| Formula | Symmetry | Case | Theory | Remark | Result | experiment |
|---|---|---|---|---|---|---|
| BiSbTe3 | - | sheet, +6% biaxial strain in its plane | DFT (LDA) | without LO-TO splitting | highest phonon wavenumber at q = 0 (without LO–TO splitting) 146 cm⁻¹ | - |
| GaAl3N4 | Pm, #6 | -3% uniaxial strain along [100] | GW (G₀W₀@PBE) | - | calculated smallest direct gap 4.962 eV | GaAl3N4 (alloy, P63mc): band gap 5.2 eV (film, doped, 295 K, photoluminescence) |
| YF3 | Pm-3m, #221 | - | CHGNet 0.3.0+D3(BJ) (machine-learned potential) | - | lowest q = 0 optical phonon frequency ν_opt (minus sign if imaginary) 35.15 cm⁻¹ | - |
| SnSi5Ge6 | C2, #5 | +2% biaxial strain in the (010) plane | DFT-PBE | - | E_strain 7.155 meV atom⁻¹; average in-plane normal stress (+ tensile, − compressive) 2.398 GPa | - |
| TiCrS2 | P-3m1, #164 | - | BLYP | - | DOS within ~0.2 eV of EF 0.604 states/eV per atom; mean Fermi speed 2.788 10⁵ m/s; degree of spin polarisation around EF -5.62 %; maximum site-projected spin moment 3.477 μB | - |
| Li2Au | I4/mcm, #140 | - | DFT-PBE | doubtful: it includes the strain energy of another functional's geometry | E_f -0.43 eV/atom | - |
| Ba3ICl5 | - | 2D sheet | RPBE | doubtful | CBM depth below vacuum 1.41 eV | - |
| GaAl4As5 | Imm2, #44 | - | PBE+D2 | doubtful: it includes the strain energy of another functional's geometry | E_f -0.43 eV/atom | - |